At the DFT (PBE) level, TiNaNBr (No. 160) ((11-20) plane strained biaxially by +1%) shows a net magnetization of 0.24 μB/atom.
According to DFT (PBEsol), alpha-FeBiO3 ((0001) plane strained biaxially by -0.75%) has a net magnetization of 0.00 μB/atom. In the lab, FeBiO3 (perovskite) shows a saturation moment per atom of 0.01 μB (in a saturating field, 5 K, weak ferromagnetism of canted antiferromagnet, epitaxial film, SQUID magnetometry).
According to PBEsol+U, MnNiTi2O6 (R3) (+3.38% shear strain between [11-20] and [0001]) has a net magnetization of 0.30 μB/atom.
According to DFT (PBE), FeIrLi2O4 (No. 166) (P = 6 GPa) (remark: doubtful: the run may have ended in a false, metastable or unconverged electronic or spin state) has a net magnetization of 0.28 μB/atom.
According to DFT (PBE), CuNiMn2Sb2 (No. 160) (-0.8% uniaxial deformation along [0001]) has a net magnetization of 1.45 μB/atom.
At the PW91 level, Ru3NaSi2 (No. 191) shows a net magnetization of 0.26 μB/atom.
According to DFT (PBEsol), Fe3PtNi4 (R-3m) (+2.25% biaxial strain in the (0001) plane, other dimensions held) has a net magnetization of 1.39 μB/atom.
According to AM05, Ru2PbBaO6 (No. 44) has a net magnetization of 0.33 μB/atom.
At the vdW-DF-C09 level, MnB2VO6 (R-3) shows a net magnetization of 0.60 μB/atom.
According to optB88-vdW, ReNb3S4Se4 (No. 156) (P = 4 GPa) has a net magnetization of 0.02 μB/atom.
At the DFT-LDA level, HfFe2 (Fd-3m) shows a net magnetization of 0.84 μB/atom. In experiments on it, the net moment is 1.12 μB/atom (at 4.2 K).
At the LAK level, Ni3CdCs4F12 (No. 166) shows a net magnetization of 0.30 μB/atom.